DFT results

LaLuTaAsO8 (Cm) by revPBE -> calculated band gap E_g 2.66 eV
In3GaSe3S (P3m1), substitutional antimony on the selenium site (site 2 of 3), ε_biaxial = -1.5%, strain plane (0001) in the ordered-cell basis, Sb doping level 16.7% by HSEsol -> calculated energy gap between occupied and unoccupied states 0.000 eV
moncheite (platinum ditelluride), substitutional bromine on the tellurium site, 1 out of 18 by DFT (r2SCAN) -> lattice parameter along the a axis 4.035 Å, c 5.559 Å, average nearest-neighbor distance at the 3-coordinate dopant site 2.864 Å, volume change per atom 0.306 %
ReWMoO9 (P3m1) by r2SCAN+rVV10 -> volume 13.5 A^3/atom
Ca3BN3 (P4/mmm), (110) surface, 12.6 Å film by DFT (PBE) -> mean nearest-neighbour (NN) spacing 1.895 Å, film thickness (nucleus to nucleus) 10.11 Å, shortest interatomic contact 1.354 Å
GaAl3O6 (R3), substitutional tin on the gallium site, 1 out of 4 by DFT (r2SCAN) -> substitution energy E_sub 4.01 eV
YScN2 (P3m1) by DFT (LDA) -> lattice parameter along the a axis 3.277 Å, c 16.05 Å
BGaAlP3 (Imm2), (010) surface, 5.4 Å film by DFT (PBEsol) -> mean nearest-neighbour (NN) spacing 2.164 Å, film thickness (nucleus to nucleus) 4.273 Å, shortest interatomic contact 1.934 Å
Mo6PtAl (Pm-3), neutral vacancy on the aluminum sublattice, 32-site supercell, all Δμ = 0 relative to the elemental phases by DFT (PBE) -> defect formation energy 3.82 eV
In4Al2N5P (Cm), substitutional gallium on the aluminum site (site 2 of 2), 1 out of 4 by DFT (LDA) -> D(E) averaged from about 0.4 eV below to about 0.4 eV above E_F 0.063 states/eV per atom
α-zirconium monosilicide, (010)-oriented surface, 5.7 Å thick layer by rVV10 -> vacuum work function 3.94 eV
Al4SbPAs2 (Pm) by DFT (PBE) -> hole effective mass (harmonic mean over directions) 0.262 mₑ, Voigt–Reuss–Hill shear modulus 36.50 GPa, VRH-averaged elastic modulus E 92.08 GPa, largest normal-mode wavenumber at the simulation cell's Brillouin-zone center 387.1 cm-1, Al2PAs–Al2SbAs mixing energy (Pmc21 endmembers as reference) 29.12 meV atom⁻¹, Hill-averaged Poisson ratio 0.261
KLaRu2O6 (Amm2), substitutional antimony on the ruthenium site, 1 out of 6 by DFT (PBEsol) -> lattice parameter along the a axis 7.449 Å, cell parameter along the b axis 3.200 Å, c 10.25 Å, average nearest-neighbor distance at the 6-coordinate dopant site 2.026 Å, volume change per atom 1.846 %
Sb2Se2Te (R3m), sheet, 1 layer by HSE06@PBE (remark: doubtful) -> E_vac − E_CBM 4.51 eV
rock-salt zirconium nitride, substitutional niobium on the zirconium site, with 25% niobium by DFT (PBE) -> lattice parameter along the a axis 4.552 Å, average nearest-neighbor distance at the 6-coordinate dopant site 2.276 Å, volume change per atom -2.892 %
ScBiAl2O6 (R3) by DFT (PBE) -> v_L (polycrystal) 6.604 km/s, transverse sound velocity v_t of the polycrystalline aggregate 3.772 km/s, θ_D from the mean sound velocity 565.8 K
K2NiF4-type Sr2CrO4, (001)-oriented surface, 12.7 Å thick layer by DFT (PBE) -> D(E) averaged from about 0.2 eV below to about 0.2 eV above E_F 0.428 states/eV per atom, spin polarization near E_F 99.02 %, maximum spin magnetic moment on a single atom 1.837 μ_B
alpha-germanium monosulfide, atomically thin sheet, 1L by rev-vdW-DF2 -> ionization potential (IP) 5.11 eV; vs experimental value: GeS (orthorhombic (GeS-type, Pnma)): ionisation energy 5.7 eV (photoemission)
ZrTi2N3 (C2/m), (100)-oriented surface, 13.0 Å thick layer by DFT (PBEsol) -> specific surface energy 1.26 J m-2
Ga4AsPSb2 (Pm) by DFT (r2SCAN) -> v_L (polycrystal) 4.782 km/s, transverse sound velocity v_t of the polycrystalline aggregate 2.818 km/s, θ_D from the mean sound velocity 318.2 K
Cu (Fm-3m), (001) surface, 5.4 Å film by DFT (PBE) -> vacuum work function 4.50 eV; vs experimental value: work function 4.59 eV (fcc, single crystal, (001) face)
rhombohedral bismuth triiodide by SevenNet-0+D3(BJ) (machine-learned potential) -> volume 41.8 A^3/atom; vs experimental value: volume 42.23 Å³/atom (diffraction)
Nb2W3 (C2/m) by DFT (PBEsol) -> shortest interatomic contact 2.697 Å
OsAgS3 (R3c), substitutional tungsten on the osmium site, 1 out of 6 by DFT (PBE) -> lattice parameter along the a axis 6.326 Å, c 15.91 Å, average nearest-neighbor distance at the 6-coordinate dopant site 2.430 Å, volume change per atom 0.998 %